Calculated properties

Q: What does DFT (PBEsol) give for Co2Fe2PtNi3 (I4mm)?
A: The atomic volume is 11.3 Å³ per atom.

Task: estimate the DFT (PBEsol) result for KRbLa2O4 (P-6m2).
Answer: lowest zone-center optical phonon frequency (negative if imaginary) 35.80 cm-1

Task: estimate the r2SCAN meta-GGA result for HT-TiPtGe (Pnma) (-0.75% biaxial strain in the (001) plane).
Answer: lattice constant a 6.360 Å, lattice parameter b 3.853 Å, unit-cell edge length c 7.567 Å, density ρ 11.30 g cm⁻³, average nearest-neighbour interatomic distance 2.515 Å and distance from platinum to the closest atom in its first coordination shell 2.446 Å
Experimentally, TiPtGe (Pnma) has a = 6.381, b = 3.891, c = 7.503 Å (on the paper's own axes).

Q: What does GFN1-xTB (tight binding) give for Al6PAs5 (R3)?
A: The bulk modulus B0 is 67 GPa.